Calculated properties

Q: What does DFT-r2SCAN give for ZrAuSb2 (space group Amm2)?
A: The abs(CQ) for Au is 142 MHz and the highest NQR transition frequency for Au is 76.6 MHz.

Task: estimate the r²SCAN+rVV10 result for tetragonal Mg₄MnTe₅ (space group I-4, tetragonal).
Answer: one-dimensional rms displacement of Mg atoms at 298 K 0.142 Å, one-dimensional rms displacement of Mn atoms at 298 K 0.139 Å and one-dimensional rms displacement of Te atoms at 298 K 0.130 Å

Task: estimate the r²SCAN with spin–orbit coupling result for Mn3C (space group Cmcm).
Answer: MCA constant 0.089 MJ/m³, magneto-crystalline anisotropy energy E_MCA 0.0079 meV per magnetic atom, anisotropy field 0.36 T, hardness parameter κ 0.54 and upper limit of the energy product 77 kJ/m³

Task: estimate the DFT-r2SCAN result for Zr2AuP (space group R-3m).
Answer: abs(CQ) for Au 362 MHz and highest NQR transition frequency for Au 181 MHz

Task: estimate the r²SCAN with HSE06 band edges result for arsenic incorporated on the silicon sublattice (AsSi) in orthorhombic Bi₂SiO₅ (bismuth metasilicate) (space group Cmc2₁, orthorhombic) (at the chemical potential limit most favorable to the defect).
Answer: midgap formation energy 0.45 eV

In the lab, BiMnO3 (C2/c) shows a saturation moment per atom of 0.72 μB (monoclinic perovskite).
Task: estimate the PBE0 result for monoclinic BiMnO₃ (bismuth manganese trioxide) (space group C2/c, monoclinic).
Answer: magnetic moment 0.80 μB/atom

Experiment gives Cu2Rb2S4Ti (P42/mcm) a band gap of 2.19 eV (optical absorption).
Task: estimate the G₀W₀@r²SCAN, plus r²SCAN's shift by spin-orbit coupling result for tetragonal Cu₂Rb₂S₄Ti (space group P4₂/mcm, tetragonal) (at the r²SCAN equilibrium geometry).
Answer: theoretical band gap 2.97 eV

Task: estimate the r²SCAN with HSE06 band edges result for chlorine incorporated on the oxygen sublattice (ClO) in columbite-type tin(IV) oxide (at the chemical potential limit most favorable to the defect) (remark: further charges may be stable).
Answer: midgap formation energy 0.89 eV

Q: What does r²SCAN with spin–orbit coupling give for monoclinic MnSi₄V (space group C2/m, monoclinic)?
A: The orbital moment per Mn atom for M ∥ [0.16 0 1] is 0.005 μB and the Mn orbital magnetic moment (spin quantization axis along b) is 0.009 μB.

Task: estimate the DFT-r2SCAN result for tetragonal IrMn₂Ti₃ (space group P4/mmm, tetragonal).
Answer: magnon bandwidth W 422 meV

Q: What does DFT-r2SCAN give for Ba3CaTa2O9 (space group P-3m1)?
A: The polaron-renormalized electron effective mass is 1.6 m_e.

Q: What does DFT-r2SCAN give for the 197Au nuclear gamma resonance (NGR) spectrum of tetragonal Au₂Rb₅Te (space group I4/mcm, tetragonal)?
A: The quadrupole splitting ΔEQ of Au is -1.62 mm/s, the principal component of the electric field gradient at the gold site is -14.5 ×10²¹ V/m² and the Au quadrupolar asymmetry parameter ηQ is 0.55.

Task: estimate the DFT-r2SCAN result for the 197Au nuclear gamma resonance (NGR) spectrum of rhombohedral Au₆Ba₂CuGe (space group R-3m, rhombohedral).
Answer: quadrupole splitting ΔEQ of Au -2.90 mm/s, principal component of the electric field gradient at the gold site -27.2 ×10²¹ V/m² and Au quadrupolar asymmetry parameter ηQ 0.22

Task: estimate the DFT-r2SCAN result for rhombohedral Pt₂Sr₂Zn₁₅ (space group R-3m, rhombohedral).
Answer: principal component of the electric field gradient at the platinum site 2.93 ×10²¹ V/m² and Pt quadrupolar asymmetry parameter ηQ 0.00

Task: estimate the DFT-HSE06 result for a germanium vacancy (VGe) in trigonal AlGeP (space group P3m1, trigonal) (Wyckoff position 1c at (2/3, 1/3, 0.65)) (remark: further charges may be stable).
Answer: (-/0) level relative to the valence band maximum 0.75 eV, (-/0) level's depth below the conduction band minimum 0.53 eV, (2-/-) level relative to the valence band maximum 1.20 eV and (2-/-) level's depth below the conduction band minimum 0.09 eV

Q: What does r²SCAN+rVV10 shifted to the HSE06 gap give for FrIBr2 (space group R-3m)?
A: The Abbe number is 13.

Task: estimate the DFT-r2SCAN result for rhombohedral FNPu (space group R-3m, rhombohedral).
Answer: formation energy from the elements -2.64 eV atom⁻¹

Q: What does HSE06 with spin–orbit coupling give for hole transport in orthorhombic BaF₆Te (space group Fdd2, orthorhombic) (remark: The holes are so heavy that they may hop rather than move in bands, which the calculation assumes)?
A: The Seebeck coefficient at 900 K and a carrier concentration of 1e+18 cm⁻³ is 823 μV K⁻¹, the Seebeck coefficient at 900 K and a carrier concentration of 1e+19 cm⁻³ is 624 μV K⁻¹, the Seebeck coefficient at 900 K and a carrier concentration of 1e+20 cm⁻³ is 426 μV K⁻¹ and the Seebeck coefficient at 900 K and a carrier concentration of 1e+21 cm⁻³ is 226 μV K⁻¹.

Task: estimate the r²SCAN+rVV10 result for monoclinic BiCl₆Na₂ (space group C2/m, monoclinic).
Answer: theoretical band gap 0.27 eV

Q: What does r²SCAN with HSE06 band edges give for chromium incorporated on the lithium sublattice (CrLi) in orthorhombic Li₁₄O₁₄Pb₃Rb₂ (space group Immm, orthorhombic) (8l Wyckoff site, x = 0, y = 0.35, z = 0.27, chemical potential limit most favouring the defect) (remark: further charges may be stable)?
A: The E_form at the VBM (q = +2) is 0.01 eV.

Task: estimate the DFT-r2SCAN result for the 197Au Mössbauer spectrum of LaAuGaAl2 (space group Imm2).
Answer: quadrupole splitting ΔEQ of Au 0.23 mm/s, principal component of the electric field gradient at the gold site 1.90 ×10²¹ V/m² and Au quadrupolar asymmetry parameter ηQ 1

Q: What does r²SCAN+rVV10 give for Rb2HgSnBr6 (space group R-3)?
A: The principal component of the electric field gradient at the mercury site is 2.25 ×10²¹ V/m² and the Hg quadrupolar asymmetry parameter ηQ is 0.00.

Q: What does r²SCAN with spin–orbit coupling give for trigonal F₆InKMn (space group P-31c, trigonal)?
A: The MCA constant is -0.0069 MJ/m³ and the magneto-crystalline anisotropy energy E_MCA is -0.0066 meV per magnetic atom.

Task: estimate the r²SCAN+rVV10 with HSE06 band edges result for a chalcopyrite CaGeN₂(001)/tetragonal InGaP₂(001) [zincblende (100)] heterostructure (remark: this method missed its lab check).
Answer: valence-band edge of CaGeN₂ above that of InGaP₂ -1.18 eV and conduction-band edge of CaGeN₂ above that of InGaP₂ 1.05 eV